Crystal & Space group & System & Method & Remark & Net magnetic moment [μB per atom] & experimental value \\
\hline
CrNaSe$_2$ & P-3m1 & at 3 GPa & DSH & - & 0.75 & CrNaSe2 (R-3m) at ambient pressure: saturation moment per atom 0.75 μB (single crystal, in a saturating field, 2 K, SQUID magnetometry) \\
MnC18N5H16O4 & P-1 & - & mBEEF & - & 0.09 & - \\
CoNb$_3$ & P4/mmm & - & r2SCAN+rVV10 & - & 0.30 & - \\
SnCoIn$_2$ & P6$_3$/mmc & - & PBEsol+SOC & - & 0.16 & - \\
Mo$_5$Mn & Cmmm & - & OFR2 & not the ground state & 0.36 & - \\
NiPdCo$_6$ & Pmm2 & - & PBEsol+SOC & - & 1.35 & - \\
RhRbCs$_3$O$_4$ & Cm & +5.4% shear strain between [010] and [100] & DFT-PBEsol & - & 0.33 & - \\
Sn$_2$Pd$_2$Nd & I4/mmm & on the lattice of NdPd2Ge2 & DFT-PBEsol & - & 0.69 & - \\
GaNi$_6$Mg & P4/mmm & on the lattice of MgPt6Ga & DFT-HSE06 & - & 0.42 & - \\
Co$_2$RbSe$_2$ & I4/mmm & - & DFT-HSE06 & - & 0.99 & - \\
BaYFe$_{2}$O$_{5}$ & No. 123 & - & HSE12s & not the ground state & 1.00 & - \\
TiScNa$_2$O$_4$ & P2/m & - & PBEsol+U+SOC & - & 0.12 & - \\
IrCa$_3$O$_6$ & Fm-3m & - & DFT-r2SCAN & doubtful: the run may have ended in a false, metastable or unconverged electronic or spin state & 0.00 & - \\
CuVTe$_2$ & P2$_1$/m & spins up-down-up-down & DFT (LDA) & - & 0.00 & - \\
Au$_4$V & C2/m & - & DFT-HSE06 & - & 0.00 & Au4V (I4/m): saturation moment per atom 0.2 μB (approximate, one of several experimental values) \\
ZnNi5 & R32 & - & DFT (LDA) & - & 0.30 & - \\
Fe2Pt7 & P-31m & - & PBEsol+SOC & - & 0.91 & - \\
HoSe (holmium monoselenide) & I4/mmm & +2% uniaxial strain along [100] & WC & - & 0.00 & - \\
Al$_8$PtAgGd$_2$Ge$_4$ & C2/m & - & DFT-r2SCAN & - & 0.89 & - \\
ReWS3Se & P3m1 & - & optB86b-vdW & - & 0.06 & - \\
CuRhF$_6$ & Cm & - & OFR2 & - & 0.24 & - \\
LaNiO6Br & P312 & - & DFT-r2SCAN & not the ground state; doubtful: two programs disagree under PBEsol & 0.22 & - \\
Ga$_2$U & P6/mmm & - & DFT-r2SCAN & doubtful: the cell's symmetry or starting geometry may have kept it from a lower structure & 0.94 & saturation moment per atom 0.903 μB (AlB2 type, magnetization) \\
Ir$_4$Fe & C2/m & -3% biaxial strain in the (001) plane & DFT-r2SCAN & - & 0.00 & - \\